When a (11-20)-oriented ordered Na0.5Li0.5Cl surface in R-3m, #166 (5.6 Å slab) is calculated with PET-OMAD-S (machine-learned potential), the E_surf is 0.35 J m-2.
We ran DFT-PBEsol on a (110) film of AlAs (about 14 Å thick, with Sb for the outermost As) and found that its electron affinity χ is 4.53 eV.
When W-site Ga (GaW) in a sheet of ordered W0.5Mo0.5S2 (dopant: Ga, 25%) is calculated with DFT-PBE (remark: doubtful: the moment doesn't fit the electron count, so bands are partly filled on this k-mesh), the net spin magnetisation per cell is 0.581 μ_B and the largest single-site spin moment (m_max) is 0.089 μ_B.
We ran DFT-PBE on a neutral Al-on-As antisite (site 4 of 4) in Al3As2Sb in P3m1 (36-atom cell, from the pure elements) and found that its defect formation energy is 3.19 eV.
We ran DFT (LDA) on a free-standing 2D crystal of MoS4Ta in C2/m, #12 (1-layer slab) and found that its DOS near E_F (about ±0.2 eV) is 0.456 states/eV per atom.
When rutile-type IrO2 is calculated with rVV10, the DOS near E_F (about ±0.2 eV) is 0.509 states/eV per atom.
We ran DFT-PBEsol on BaS2 in Cmcm, #63 and found that its theoretical smallest valence-to-conduction band gap at the same k-point is 1.776 eV.
When 3R-MoS2 is calculated with rev-vdW-DF2, the average electron effective mass is 0.67 m0. Experimentally, MoS2 (P63/mmc) has an electron mass of 0.85 m_e (approximate, electron-doped surface layer, density of order 1e13 cm-2, ARPES).
When S-site Te (TeS) (site 3 of 3) in ordered Hf0.5Zr0.5S1.5Se0.5 in P3m1, #156 (sublattice concentration 1/12) is calculated with r2SCAN+D3(BJ), the a-axis length is 3.690 Å, the c-axis lattice parameter is 12.16 Å, the average nearest-neighbor distance at the 3-coordinate dopant site is 2.874 Å and the relative change in volume per atom is 3.308 %.
We ran PET-OMat-S (machine-learned potential) on a neutral N vacancy (VN) in BClCu4N2 in P4/mmm, #123 (relative to the pure elements, supercell of 32 atoms) and found that its defect formation energy is 2.09 eV.
When a (10-10)-oriented AlGa3In2N6 surface in P31m, #157 (9.9 Å slab) is calculated with DFT-r2SCAN, the electron affinity χ is 3.98 eV.
We ran PBE+D4 on BiCd2Ga2S8Sb in C2, #5 and found that its harmonic mean of the directional hole effective masses is 0.758 m0.
We ran DFT (LDA) on a (0001)-oriented Au3Mg2 surface in P-3m1, #164 (5.6 Å slab) and found that its theoretical band-gap energy is 0.00 eV.
We ran HSE06@PBE on a (10-10)-oriented AlN surface (13.6 Å slab) and found that its electron affinity χ is 2.52 eV. Experimentally, AlN (wurtzite, P63mc) has an electron affinity of 1.9 eV (298 K).
When a neutral Bi vacancy (VBi) in Au2Bi in Fd-3m, #227 (calculated in a cell of 24 atoms) is calculated with DFT-r2SCAN, the mean outward relaxation of the nearest neighbours around the defect is -0.062 Å and the maximum atomic displacement in the host lattice is 0.140 Å.
When PdSSe in Pca2_1, #29 is calculated with DFT (LDA) (remark: doubtful: it includes the strain energy of another functional's geometry), the formation enthalpy is -0.34 eV per atom.
We ran DFT (LDA) on a free-standing 2D crystal of orthorhombic SeSn in Pnma, #62 (2-layer-thick film) and found that its theoretical smallest valence-to-conduction band gap at the same k-point is 0.803 eV. As measured, bulk SeSn (orthorhombic (GeS-type, Pnma)) has a smallest direct gap of 1.07 eV (single crystal, 20 K, photoreflectance).
When SiZr2 in I4/mcm, #140 is calculated with DFT-PBEsol, the a-axis length is 6.554 Å, the c-axis lattice parameter is 5.260 Å, the density ρ is 6.191 g/cm³, the average distance from each atom to its closest neighbor is 2.742 Å and the minimum atomic pair distance r_min is 2.630 Å. Measurements on SiZr2 (I4/mcm) find a = 6.612 Å (tetragonal) and a density of 6 g/cm³ (C16).
We ran TPSS on C substituting for N (site 1 of 3) in GaAl5N6 in P31m (1 in 18) (remark: doubtful: it includes the strain energy of another functional's geometry) and found that its energy of substitution is 4.36 eV.
We ran PBE+D3(BJ) on S-site As (AsS) (next to 1 Ti and 2 Zr) in ordered Zr0.5Ti0.5SSe in Pm, #6 (sublattice concentration 1/8) and found that its DOS near E_F (about ±0.4 eV) is 0.255 states/eV per atom.
We ran SevenNet-0 (machine-learned potential) on In3Ni2 in P-3m1, #164 and found that its formation enthalpy is -0.16 eV per atom. Experimentally, it has a formation enthalpy of -104 kJ/mol (at 298 K).
When a (11-20)-oriented C2SiV surface in P3m1, #156 (7.8 Å slab) is calculated with DFT-PBE, the E_surf is 2.17 J m-2.
When a (0001)-oriented 2H-Ag surface (9.5 Å slab) is calculated with DFT-r2SCAN, the average distance from each atom to its closest neighbor is 2.888 Å, the film thickness (nucleus to nucleus) is 7.119 Å and the minimum atomic pair distance r_min is 2.888 Å.
We ran r2SCAN+D3(BJ) on a free-standing 2D crystal of S2Si in P4_2/nmc, #137 (2-layer-thick film) and found that its VBM depth below vacuum is 5.85 eV.
We ran DFT-PBE on Se-site I (ISe) in ordered SnS1.25Se0.5Te0.25 in Cm, #8 (sublattice concentration 1/4) and found that its energy of substitution is -0.06 eV.
When a neutral Te vacancy in HfSTe in P-6m2 (24-atom cell, from the pure elements) is calculated with optB88-vdW, the defect formation energy is 1.55 eV.
We ran rSCAN on a (110)-oriented BrFNa2 surface in P4/mmm, #123 (14.0 Å slab) and found that its electron affinity χ is 1.75 eV.
We ran DFT-r2SCAN on PtCu2 in I4/mmm and found that its DOS near E_F (about ±0.4 eV) is 0.392 states/eV per atom.
We ran DFT-r2SCAN on a (11-20)-oriented anti-CdCl2-type Cs2O surface in R-3m, #166 (18.6 Å slab) and found that its average distance from each atom to its closest neighbor is 2.768 Å, its film thickness (nucleus to nucleus) is 17.13 Å and its minimum atomic pair distance r_min is 2.604 Å.
We ran DFT-PBEsol on a neutral Si vacancy (VSi) in C3GeSi4 in P-43m, #215 (calculated in a cell of 32 atoms) and found that its mean outward relaxation of the nearest neighbours around the defect is -0.424 Å and its maximum atomic displacement in the host lattice is 1.741 Å.
We ran PET-OMAD-S (machine-learned potential) on a neutral Ti vacancy (VTi) (site 2 of 3) in IrSi4Ti3 in Pm, #6 (relative to the pure elements, supercell of 32 atoms) and found that its defect formation energy is 1.90 eV.
We ran DFT (LDA) on the (001) surface of monoclinic GaAlO3 in C2/m (11.0 Å film) and found that its electron affinity χ is 5.54 eV.